Simulation summary

vacancy-ordered double perovskite Rb2ZrCl6(111), film thickness 11.7 Å
functional: BEEF-vdW
calculated E_gap: 3.8 eV

Rb2Se5 (rubidium selenide) [#12], (010) surface plane, film thickness 21.2 Å
functional: DFT-LDA
VBM depth below vacuum: 4.5 eV

spinel CdCr2S4 [Fd-3m]
functional: mBJ
maximum atom-resolved spin moment: 2.843 μB
lab value: ordered moment 3 μB (normal cubic spinel, single crystal, for Cr, 2 K, SQUID magnetometry)

Ti-Nb-Co-Cu compound TiNbCo8Cu2 [#8]
functional: DFT (PBEsol)
DOS near EF (about ±0.4 eV): 1.364 states/eV per atom
near-EF spin polarization: -36.71 %
maximum atom-resolved spin moment: 1.334 μB

Li2UN2 [P-3m1], (11-20) surface, 6.9 Å film
functional: PBEsol+D4
DOS near EF (about ±0.2 eV): 0.852 states/eV per atom
near-EF spin polarization: 83.99 %
maximum atom-resolved spin moment: 1.289 μB

YB2C2(101) [#140], film thickness 6.4 Å
functional: PET-OMAD-S (machine-learned potential)
surface formation energy: 1.9 J/m^2

LaOAt, Se_O in a sheet, 1 of 8 replaced
functional: LAK
VBM depth below vacuum: 6.0 eV

LaCo2SiP [#107], B_P, 1 of 5 replaced
functional: DFT (PBEsol)
cell length a: 3.819 Å
length of lattice vector c: 10.30 Å
average distance from the dopant site to its 4 nearest neighbors: 2.010 Å
relative variation of the volume per atom: -1.009 %

Mn-Au-Ga compound MnAu2Ga [#225], Ge_Ga, 1 of 8 replaced
functional: r2SCAN+rVV10
ΔE_sub: 0.7 eV

Rh2InP (rhodium indium phosphide) [#59], (100) surface plane, film thickness 7.1 Å
functional: DFT (PBEsol)
surface formation energy: 1.5 J/m^2

Co2PtCu4Al3 [P3m1], neutral Cu-on-Co antisite (11-fold site), 30-atom cell
functional: optB88-vdW
DOS near EF (about ±0.4 eV): 0.699 states/eV per atom
near-EF spin polarization: -35.27 %
total magnetic moment per cell: 4.154 μB
maximum atom-resolved spin moment: 0.908 μB

Heusler MnRh2Al(110), film thickness 6.3 Å
functional: HSE06 hybrid DFT
remark: doubtful: it includes the strain energy of another functional's geometry
surface formation energy: 2.1 J/m^2

PdCoGe (palladium cobalt germanide) [#189]
functional: r2SCAN meta-GGA
remark: not the ground state
cell length a: 6.882 Å
length of lattice vector c: 3.034 Å

Ba-Ca-Zn compound BaCaZn [#12], (110) surface plane, film thickness 8.5 Å
functional: HSE06 hybrid DFT
remark: doubtful: it includes the strain energy of another functional's geometry
surface formation energy: 0.4 J/m^2

Cu2Ni3Ge2 (copper nickel germanide) [#166], (10-11) surface plane, film thickness 10.1 Å
functional: HSE06 hybrid DFT
DOS near EF (about ±0.2 eV): 0.397 states/eV per atom

Mg2CrMn3S8 (magnesium chromium manganese sulfide) [#166], Cr_Mg^×, relative to the pure elements, supercell of 28 atoms
functional: DFT (PBEsol)
ΔEf: 1.7 eV

InBiS2 (indium bismuth sulfide) [#11], (010) surface plane, film thickness 11.1 Å
functional: HSE06 hybrid DFT
remark: doubtful: it includes the strain energy of another functional's geometry
surface formation energy: 0.2 J/m^2

Zr2TiSi2 (zirconium titanium silicide) [#127], (100) surface plane, film thickness 6.8 Å
functional: HSE06 hybrid DFT
remark: doubtful: it includes the strain energy of another functional's geometry
surface formation energy: 2.5 J/m^2

InNbO4 [P2/c], Ga substituting for Nb, 1 in 4
functional: PBEsol+SOC
total magnetic moment per cell: 2 μB
maximum atom-resolved spin moment: 0.556 μB
max. abs. orbital moment on a single atom: 0.002 μB

KV5S8 (potassium vanadium sulfide) [#12], Va_V^× (site 3 of 3), relative to the pure elements, supercell of 28 atoms
functional: r2SCAN meta-GGA
ΔEf: 3.3 eV

Cr-Rh compound CrRh3 [#221]
functional: r2SCAN meta-GGA
DOS near EF (about ±0.4 eV): 1.010 states/eV per atom
near-EF spin polarization: 24.69 %
maximum atom-resolved spin moment: 2.804 μB

In3Ga5Se8 (indium gallium selenide) [#156], Vac_Ga^× (site 3 of 5), 64-atom simulation cell
functional: DFT-LDA
remark: doubtful
total magnetic moment per cell: 0.299 μB
maximum atom-resolved spin moment: 0.021 μB

Ge4SSe2Te [Pm], sheet, 3 layers
functional: rVV10
cleavage energy: 0.5 J/m^2

Pb5S2SeTe2(010) [#12], film thickness 8.7 Å
functional: HISS
EA: 3.4 eV